GW (G₀W₀@PBE) predicts that MgAgAs-type ScAuSn (ε_[001] = +3%, uniaxial) (remark: doubtful: the gap is so narrow that the bands may be crossed or inverted) has a theoretical minimum direct energy gap of 1.169 eV.
LDA gives YGaAl<sub>2</sub>N<sub>4</sub> [P3m1] a theoretical minimum direct energy gap of 2.388 eV.
PBEsol predicts that ScNiP [F-43m] has a theoretical minimum direct energy gap of 1.379 eV.
Experiment gives Mg0.5Zn0.5O (alloy, P63mc) a band gap of 4.5 eV (film). HSE06@PBE predicts that ordered Mg<sub>0.5</sub>Zn<sub>0.5</sub>O [P4/mmm] has a theoretical minimum direct energy gap of 4.553 eV.
r2SCANh gives Hg<sub>2</sub>Zn<sub>2</sub>S<sub>3</sub>Se [P3m1] a theoretical minimum direct energy gap of 0.702 eV.
PBE+D3(BJ) gives HfCl<sub>4</sub> [P2/c] (ε_[001] = -2%, uniaxial) a theoretical minimum direct energy gap of 4.015 eV.
When unstrained BaZr0.5Sn0.5O3 (alloy, Pm-3m) is measured, the band gap is 4.2 eV (UV-vis diffuse reflectance at room temperature). HSE06@PBE predicts that Ba<sub>2</sub>ZrSnO<sub>6</sub> [Fm-3m] (sheared by +1.2% between the [001] and [110] axes) has a theoretical minimum direct energy gap of 6.072 eV.
PBE+D3(BJ) gives ZrSnSe<sub>4</sub> [P-3m1] (biaxial ε<sub>∥</sub> = +2.4%, (0001) plane) a theoretical minimum direct energy gap of 0.824 eV.
rSCAN predicts that ScYAl2O6 [Fm-3m] has a theoretical minimum direct energy gap of 2.118 eV.
As measured, NiAs2 (β, rammelsbergite, marcasite type, Pnnm) has a band gap of 0.05 eV (ceramic, thermal gap, approximate, from data at 400-500 K, resistivity vs temperature). GW (G₀W₀@PBE) predicts that NiAs<sub>2</sub> [C2/c] (remark: doubtful: the k-points may have missed a band edge, or a crossing of bands) has a theoretical minimum direct energy gap of 0.731 eV.
HSE06@PBE predicts that Na<sub>2</sub>Be<sub>2</sub>O<sub>3</sub> [P2<sub>1</sub>/c] (sheared by +1.12% between the [001] and [010] axes) has a theoretical minimum direct energy gap of 6.183 eV.
HSE06+D3(BJ)-ATM gives Ba<sub>2</sub>ZrTiO<sub>6</sub> [Amm2] a theoretical minimum direct energy gap of 4.707 eV.
HSE06@PBE predicts that MoWO6 [P4mm] (-3.6% uniaxial strain along [110]) (remark: doubtful: the cells may differ in a second way, such as a distortion that only some of them made, so their differences needn't come from the stated change) has a theoretical minimum direct energy gap of 1.231 eV.
Measurements on unstrained Li3PO4 (Pnma) find an optical gap of 8.37 eV (single crystal, 78 K, optical absorption edge at K = 100 cm-1). HSE06@PBE gives β-Li<sub>3</sub>PO<sub>4</sub> (biaxial ε<sub>∥</sub> = -0.75%, (100) plane) a theoretical minimum direct energy gap of 7.885 eV.
B3LYP gives TaVO<sub>5</sub> [P2<sub>1</sub>/m] a theoretical minimum direct energy gap of 3.493 eV.
GW (G₀W₀@PBE) gives ordered Ga<sub>0.5</sub>Al<sub>0.5</sub>As [P3m1] a theoretical minimum direct energy gap of 1.082 eV.